## Li<sub>3</sub>Sb<sub>2</sub>(PO<sub>4</sub>)<sub>3</sub> (#14)
r2SCAN results
V/N: 13 A^3/atom

## As2S9 (R-3c)
r²SCAN+rVV10 results
V/N: 29 A^3/atom

## Hf<sub>4</sub>Nb<sub>4</sub>TlSi<sub>8</sub>Sb<sub>4</sub>Te<sub>4</sub> (#65)
r²SCAN+rVV10 results
V/N: 21 A^3/atom

## Zr<sub>2</sub>NbC<sub>3</sub> (#70)
r2SCAN results
V/N: 12 A^3/atom

## Sn2GeO6 (P21/c)
HSE06 results
V/N: 11 A^3/atom

## In<sub>3</sub>W<sub>2</sub>Se<sub>7</sub> (#174)
r2SCAN results
V/N: 27 A^3/atom

## Ti<sub>8</sub>Ge<sub>16</sub>O<sub>47</sub>Se (#1)
HSE06 results
V/N: 13 A^3/atom

## ordered Sr<sub>0.5</sub>Ca<sub>0.5</sub>PbO<sub>3</sub> (#146)
r2SCAN results
V/N: 15 A^3/atom

## NiCu3 (Pm-3m)
r2SCAN results
V/N: 11 A^3/atom

## Ni2Hf3S6 (P31m)
r2SCAN results
V/N: 18 A^3/atom

## ReIrAl<sub>3</sub> (#63)
r2SCAN results
V/N: 14 A^3/atom

## La<sub>3</sub>O<sub>4</sub>(NO<sub>3</sub>) (#65)
r2SCAN results
V/N: 17 A^3/atom

## CaHf<sub>4</sub>Ge<sub>4</sub> (#14)
r2SCAN results
V/N: 20 A^3/atom

## KB<sub>3</sub>C<sub>2</sub>N<sub>2</sub> (#174)
r²SCAN+rVV10 results
V/N: 13 A^3/atom

## YSc7O12 (C2/c)
HSE06 results
V/N: 12 A^3/atom

## ZnTlGaSb<sub>2</sub> (#100), spin-restricted
r²SCAN+rVV10 results
V/N: 26 A^3/atom

## MnPd<sub>5</sub>Cd<sub>2</sub> (#12)
r2SCAN results
V/N: 16 A^3/atom

## distrontium germanide (#189)
r²SCAN-L results
V/N: 34 A^3/atom
measured: Sr2Ge (Pnma): volume 33.67 Å³/atom (diffraction)

## Ta<sub>3</sub>InC<sub>2</sub>S<sub>2</sub> (#166)
r2SCAN results
V/N: 16 A^3/atom

## ordered Hf<sub>1.5</sub>Zr<sub>0.5</sub>O<sub>3</sub> (#35)
LDA results
V/N: 11 A^3/atom

## Ba<sub>4</sub>Te<sub>3</sub>Br (#139)
r²SCAN+rVV10 results
V/N: 41 A^3/atom

## Mn2Co2PdSb2 (P-4m2)
r2SCAN results
V/N: 16 A^3/atom

## Ag<sub>14</sub>Te (#129)
r²SCAN+rVV10 results
V/N: 18 A^3/atom

## CaCdF<sub>4</sub> (#164)
r2SCAN results
V/N: 13 A^3/atom

## PbGe<sub>12</sub>Si<sub>11</sub>O<sub>48</sub> (#1)
r2SCAN results
V/N: 13 A^3/atom

## Zn26PtO27 (I4/mmm)
r²SCANh results
V/N: 10 A^3/atom

## Cu3Sc2IrO6 (C2/m)
r²SCAN+U results
V/N: 12 A^3/atom

## SrCdAs<sub>2</sub> (#62)
r²SCAN+rVV10 results
V/N: 25 A^3/atom

## K<sub>4</sub>LaBi<sub>3</sub>S<sub>8</sub> (#166)
r²SCAN+rVV10 results
V/N: 27 A^3/atom

## CuMg<sub>23</sub>Mo<sub>7</sub>ReN<sub>32</sub> (#8)
r²SCANh results
V/N: 13 A^3/atom

## CdSn<sub>27</sub>O<sub>42</sub> (#146)
rev-vdW-DF2 results
V/N: 17 A^3/atom

## BiTi<sub>6</sub>S<sub>13</sub>Cl (#146)
HSE06+D3 results
V/N: 21 A^3/atom